Within DFT (r2SCAN), trigonal Tl2BeF4 (space group No. 164) is found to have a heat of formation of -2.6 eV atom⁻¹.

CuS (space group Pa-3) (no spin) was studied in DFT-PBE, where its heat of formation equals -0.1 eV atom⁻¹. When CuS (P63/mmc) is measured, the formation enthalpy is -53.1 kJ/mol (298 K).

Ti3O2 (space group Amm2) was studied in DFT (r2SCAN), where its magnetization M equals 0.0 μB per atom.

Within DFT (r2SCAN), rhombohedral CdMnS2 (space group No. 160) is found to have a density of 4.10 g/cm3, an energy relative to competing phases of 21 meV per atom and an E_coh per atom of 3.50 eV atom⁻¹.

trigonal Li3Sc2Zr2S8 (space group No. 164) was studied in DFT (r2SCAN), where its volume equals 19 Å³/atom.

Within DFT (r2SCAN), hexagonal RbGe3NbO9 (space group No. 188) is found to have a calculated minimum direct energy gap of 4.05 eV.

orthorhombic BaYCuS3 (space group No. 63) was studied in r²SCAN+rVV10, where its magnetization M equals 0.0 μB per atom.

Within DFT (r2SCAN), Rb2KAlF6 (space group Fm-3m) is found to have a density of 3.60 g/cm3, an energy relative to competing phases of -25 meV per atom and an E_coh per atom of 4.57 eV atom⁻¹. As measured, it has a density of 3.554 g/cm³ (elpasolite, single crystal, 293 K, X-ray density, single-crystal X-ray diffraction).

Within hybrid DFT (HSE06), rhombohedral LuInTe2 (space group No. 166) is found to have a calculated minimum direct energy gap of 1.43 eV.

tetragonal PbThO3 (space group No. 129) was studied in hybrid DFT (HSE06), where its magnetization M equals 0.0 μB per atom.

Within DFT-PBE, rhombohedral TiNb3O6 (space group No. 148) is found to have a heat of formation of -2.5 eV atom⁻¹.

Within DFT-PBEsol, CaCu5-type LaNi5 (space group P6/mmm) (remark: the magnetic order is undecided) is found to have a magnetization M of 0.2 μB per atom.

trigonal Tl7V2O10 (space group No. 143) was studied in DFT (r2SCAN), where its magnetization M equals 0.0 μB per atom.

rhombohedral CaZrN2 (space group No. 166) was studied in DFT (r2SCAN), where its orientationally averaged coefficient of linear thermal expansion α_L at room temperature from fully quasiharmonic r²SCAN calculations equals 10.1 10⁻⁶/K and its degree of cancellation of the positive CTE contribution by negative thermal expansion (NTE) modes at room temperature, calculated with r2SCAN equals 0.0 %.

Within evGW0, moganite (SiO2) is found to have a calculated bandgap energy of 9.8 eV. When SiO2 (amorphous, fused silica) is measured, the band gap is 9.0 eV (298 K).

Within r²SCAN+rVV10, β-AgI is found to have a calculated bandgap energy of 1.8 eV. In the lab, AgI (P63mc) shows a band gap of 2.8 eV (wurtzite, 300 K).

Within r²SCAN+rVV10, cubic ScAgGe (space group No. 216) is found to have a density of 6.27 g/cm3, an energy relative to competing phases of 205 meV per atom, an E_coh per atom of 4.23 eV atom⁻¹ and an electronic DOS g(E_F) of 0.07 per eV per atom.

Within DFT (r2SCAN), trigonal BiOsTcO6 (space group No. 163) is found to have a calculated minimum direct energy gap of 1.28 eV.

Within hybrid DFT (HSE06), vacancy-ordered double perovskite K2PdCl6 is found to have a calculated bandgap energy of 2.2 eV.

rhombohedral Pa2Mo2O11 (space group No. 166) was studied in DFT (r2SCAN), where its heat of formation equals -2.9 eV atom⁻¹.

Within DFT (r2SCAN), Co(OH)2 (space group Fdd2) is found to have a heat of formation of -1.0 eV atom⁻¹. Measurements on Co(OH)2 (pink, P-3m1) find a formation enthalpy of -1.119 eV/atom (298.15 K).

monoclinic NbVO3F3 (space group No. 5) was studied in r²SCAN+rVV10 (remark: the magnetic order is undecided), where its largest site-resolved magnetic moment equals 1.51 μ_B, its μ_0M equals 0.08 T and its energy gain of the FM state over the most stable alternative spin configuration equals 0.0 meV per magnetic atom.

Within DFT-PBE, tetragonal LiCaSb (space group No. 129) is found to have a magnetization M of 0.0 μB per atom.

Within DFT (r2SCAN), orthorhombic Cs2KTaS4 (space group No. 19) is found to have a magnetization M of 0.0 μB per atom.

rhombohedral W8Os2C9 (space group No. 166) was studied in DFT (r2SCAN), where its magnetization M equals 0.0 μB per atom.

Within r²SCANh, tetragonal LiAlP2 (space group No. 113) is found to have a heat of formation of -0.5 eV atom⁻¹.

trigonal AlCrO2(OH)2 (space group No. 156) was studied in r²SCAN+rVV10, where its density equals 3.69 g/cm3 and its E_coh per atom equals 5.18 eV atom⁻¹.

Within DFT (r2SCAN), FeCo2Ni (space group Pm-3m) is found to have a heat of formation of 0.0 eV atom⁻¹.

triclinic LiTaTeO6 (space group No. 2) was studied in DFT (r2SCAN), where its calculated bandgap energy equals 3.1 eV.

Within RPBE, purple gold (AuAl2) (compare: elements) is found to have a DFT-RPBE band gap energy E_g of 0.00 eV. As measured, it has a band gap of 0 eV (a metal, no gap).

Within DFT (r2SCAN), orthorhombic GdAu3 (space group No. 59) is found to have a density of 15.31 g/cm3, an energy relative to competing phases of -36 meV per atom, an E_coh per atom of 4.29 eV atom⁻¹ and an electronic DOS g(E_F) of 0.32 per eV per atom.

Within HSE06+D3, MoSe2 (space group P63/mmc) is found to have a heat of formation of -0.8 eV atom⁻¹. Experimentally, it has a formation enthalpy of -234.2 kJ/mol (powder, 298.15 K, fluorine-combustion calorimetry).